tetragonal perovskite TiPbO3 | DFT-PBE | mean atomic volume 14.1 Å3/atom [measured: volume 12.67 Å³/atom (158 K, diffraction)]
ordered Hg0.375Zn0.625Se (Pm), +2% biaxial strain in the (001) plane | PET-MAD-S 1.6 (machine-learned potential) | mean atomic volume 25.9 Å3/atom
Al3AsSb2 (Imm2), +1.6% biaxial strain in the (001) plane | HSE06@PBE | computed Eg (direct) 1.747 eV
FeO (Fm-3m), +1% biaxial strain in the (001) plane, other dimensions held | DFT-PBE | density of states N(E) averaged over approximately EF ± 0.2 eV 0.647 states/eV per atom | Fermi-surface average of vF 3.131 10⁵ m/s | spin polarization around the Fermi energy -98.35 % | highest spin moment of any atom 3.579 Bohr magnetons [measured: FeO (Fm-3m): ordered moment 4.03 μB (for Fe, for the composition Fe₀.₉₉O, at 8 K, by neutron diffraction, on a powder)]
YAgCs2Cl6 (Fm-3m) | DFT-PBEsol | mean atomic volume 29.5 Å3/atom
β-AlLi (Fd-3m) | DFT-r2SCAN | lowest optical phonon frequency at Γ (imaginary shown as negative) 274.0 cm-1
Mn2As (P4/nmm) | DFT (LDA) | lattice parameter along the a axis 3.501 angstrom | unit cell dimension c 5.958 angstrom | volumetric mass density 8.405 g cm⁻³ | average nearest-neighbour interatomic distance 2.336 angstrom
CuCdO2 (P3m1) | DFT (LDA) | magnetic moment 0.00 μ_B/atom
In2SeS (P-6m2) | PET-OMAD-S+D3(BJ) (machine-learned potential) | bulk modulus B 38 GPa
Zr2YNaO6 (Amm2) | DFT-PBE | harmonic mean of the directional hole effective masses 1.749 m_e
L12 FeNi3, at 2.5 GPa | WC | magnetic moment 1.19 μ_B/atom [measured: FeNi3 (Cu3Au type, Pm-3m) at ambient pressure: saturation moment per atom 1.2 μB (0 K, ordered state)]
TiSi3O8 (R3m), -1.5% uniaxial strain along [1-100] | DFT-PBEsol | mean atomic volume 18.7 Å3/atom